K3AsSe4 (No. 62) by HSE06 → calculated lowest direct bandgap 2.24 eV, calculated fundamental gap including spin–orbit effects 2.23 eV
BiCuSe2 (No. 62) by HSE06 → calculated lowest direct bandgap 1.21 eV, calculated fundamental gap including spin–orbit effects 0.75 eV
Mg2WMoO6 (No. 1) by r²SCAN+U → calculated lowest direct bandgap 1.72 eV
LiGeSbTe3 (P3m1) by r²SCANh → calculated lowest direct bandgap 1.33 eV, calculated fundamental gap including spin–orbit effects 0.81 eV, density 5.75 g/cm3, energy above the convex hull of competing phases 55 meV per atom
Mg2Zn3SeS4 (No. 8) by r²SCAN → calculated lowest direct bandgap 2.74 eV
NaNdO2 (No. 166) by HSE06 (remark: 4f levels left out) → calculated lowest direct bandgap 5.58 eV, calculated fundamental gap including spin–orbit effects 5.53 eV
ScInTe3 (No. 160) by HSE06 → calculated lowest direct bandgap 1.71 eV
BaTi4O9 (Pmmn) by r²SCAN+U → calculated lowest direct bandgap 3.58 eV
foordite (tin niobate) by HSE06 → calculated lowest direct bandgap 2.66 eV, calculated fundamental gap including spin–orbit effects 2.52 eV [observed: band gap = 2.4 eV]
La2Ti2O7 (P21) by HSE06 → calculated lowest direct bandgap 4.50 eV, calculated fundamental gap including spin–orbit effects 4.48 eV [observed: optical gap = 4.0 eV, band gap = 3.8 eV (monoclinic perovskite)]
catangasite (CTGS) by HSE06 → calculated lowest direct bandgap 5.99 eV, density 4.60 g/cm3, energy above the convex hull of competing phases -6 meV per atom [observed: density = 4.63 g/cm³ (langasite type, single crystal, 298 K)]
CaTi2F10 (No. 11) by PBE0 → calculated lowest direct bandgap 7.33 eV, density 2.63 g/cm3